DFT results

[MACE-MPA-0 (machine-learned potential)] LuYTi2O6 [P4/mmm] (remark: without LO-TO splitting): highest phonon wavenumber at q = 0 (without LO–TO splitting) = 701 1/cm
[GGA-PBE] BaSnF₆ [R3̄, rhombohedral], +0.75% biaxial strain in the (0001) plane: calculated minimum direct energy gap = 4.992 eV
[GGA-PBE] Mg10Al3Tl [Cm]: Tl-site bond length averaged over the 10 nearest neighbours = 3.060 Å
[rSCAN] NbMoCN [C2, monoclinic], -3% biaxial strain in the (001) plane: average volume per atom = 10 Å³ per atom
[r²SCAN] W3ZrSe8 [P-6m2]: density of states within about 0.4 eV of the Fermi energy = 0.146 states/eV per atom
[GGA-PBEsol] L12 Co₃Pt: C12 = 193.5 GPa, C44 = 164.4 GPa, largest local spin magnetic moment μ_spin = 1.729 μB, Voigt-Reuss-Hill Poisson ratio ν_VRH = 0.294, v_L (polycrystal) = 5.414 km s⁻¹, shear sound speed (polycrystalline) = 2.923 km s⁻¹
[HSEsol] ordered Hf₀.₇₅Ti₀.₂₅S₂ [P4̄m2, tetragonal]: calculated VBM–CBM gap = 1.2 eV
[revPBE] Ta₂O₅ [Pmmn, orthorhombic], -0.75% uniaxial strain along [001]: effective mass of electrons = 0.41 m_e
[SevenNet-l3i5 (machine-learned potential)] Co₂WCrO₈ [P2, monoclinic]: lowest zone-centre optic mode frequency (negative when imaginary) = 118.6 1/cm
[GGA-PBE] Hg6Si2O7 [C2/m], +0.5% uniaxial strain along [010]: calculated VBM–CBM gap = 1.5 eV
[GGA-PBE] ZrO2 [Pca21]: formation enthalpy = -3.4 eV atom⁻¹; vs experiment: ZrO2 (phase not stated): formation enthalpy = -1100.6 kJ/mol (298 K)
[GGA-PBE] Sb₂Ga₂N₃As [Cm, monoclinic]: D(E_F) = 0.010 states/eV per atom
[GGA-PBE] Ba₂HfSi₂O₈ [P4bm, tetragonal] (remark: doubtful): harmonic mean of the directional hole effective masses = 4.287 m_e
[vdW-DF-cx] Ta₂W₂MoS₁₀, sheet: density of states within about 0.2 eV of the Fermi energy = 0.333 states/eV per atom
[GGA-PBEsol] Cd4ZnSeS4 [Cm], -1.2% uniaxial strain along [010]: total energy per atom referenced to zero strain = 0.662 meV/atom, axial stress under uniaxial loading (tensile positive) = -0.666 GPa
[HSEsol] CaCr4S8 [R-3m], spins ferromagnetic: calculated VBM–CBM gap = 0.0 eV
[GLLB-SC] CdI₂, sheet, -2% biaxial strain in its plane: effective mass of electrons = 0.47 m_e
[EAM (force field)] Co₂AgCu [P6̄m2, hexagonal]: lowest zone-centre optic mode frequency (negative when imaginary) = 67.26 1/cm
[PW91] SrSnGe₂ [P4/mmm, tetragonal], at 0.5 GPa (remark: doubtful): density of states within about 0.2 eV of the Fermi energy = 0.515 states/eV per atom, ⟨v_F⟩ = 5.569 10⁵ m/s
[GGA-PBEsol] beta-Mg3As2 [P-3m1], +2% biaxial strain in the (10-10) plane, other dimensions held (remark: doubtful): ε(0) = 28
[r²SCAN] ZrWNi [Imma], spins alternating (110) planes: density of states within about 0.4 eV of the Fermi energy = 1.040 states/eV per atom, largest local spin magnetic moment μ_spin = 0.355 μB, total energy relative to the FM-initialised calculation = 20.47 meV per Ni atom
[GGA-PBEsol] HfO2 [Pbcn]: lowest zone-centre optic mode frequency (negative when imaginary) = 102.8 1/cm, average ε_∞ = 4.729, long-wavelength index of refraction (isotropic average) = 2.175; vs experiment: HfO2 (phase not stated): electronic permittivity = 4 (from refractive index squared), refractive index = 1.95 (infrared)
[GGA-PBE] LaLuAl2O6 [R3] (remark: doubtful): effective mass of electrons = 5.86 m_e
[PBE+U] Ba₅Co₂Cr₃O₁₄ [P1, triclinic]: formation enthalpy = -2.4 eV atom⁻¹
[GGA-PBE] VMoNiGa₂ [Cmce, orthorhombic]: formation enthalpy = 0.0 eV atom⁻¹
[MACE-MPA-0 (machine-learned potential)] Ba₂RuSnO₆ [P4/mmm, tetragonal]: shear modulus (VRH average) = 74.02 GPa, polycrystalline Young's modulus (Hill) = 189.1 GPa, Voigt-Reuss-Hill Poisson ratio ν_VRH = 0.278, v_L (polycrystal) = 5.883 km s⁻¹, shear sound speed (polycrystalline) = 3.264 km s⁻¹, elastic Debye temperature θ_D = 447.9 K
[PET-MAD-S 1.6 (machine-learned potential)] ordered Cd₀.₅Zn₀.₅S [P3m1, trigonal] (remark: without LO-TO splitting): highest phonon wavenumber at q = 0 (without LO–TO splitting) = 328 1/cm
[GGA-PBE] BaLaScO₄ [I4mm, tetragonal]: calculated minimum direct energy gap = 3.141 eV
[HSE] Hf₂TiSiO₈ [I4̄m2, tetragonal]: calculated VBM–CBM gap = 5.7 eV
[PW91] CsAgCl₂ [P3̄m1, trigonal]: average volume per atom = 30 Å³ per atom; vs experiment: CsAgCl2 (Cmcm): volume = 29.84 Å³/atom (diffraction)
[LAK] WMoS3Se [P3m1], +2.4% biaxial strain in the (0001) plane, other dimensions held: calculated minimum direct energy gap = 1.434 eV
[revPBE] ordered Al₀.₇₅Ga₀.₂₅N [Pm3̄m, cubic]: calculated minimum direct energy gap = 1.824 eV; vs experiment: Al0.75Ga0.25N (alloy, wurtzite, P63mc): band gap = 5.25 eV (film, 300 K, deep-UV photoluminescence)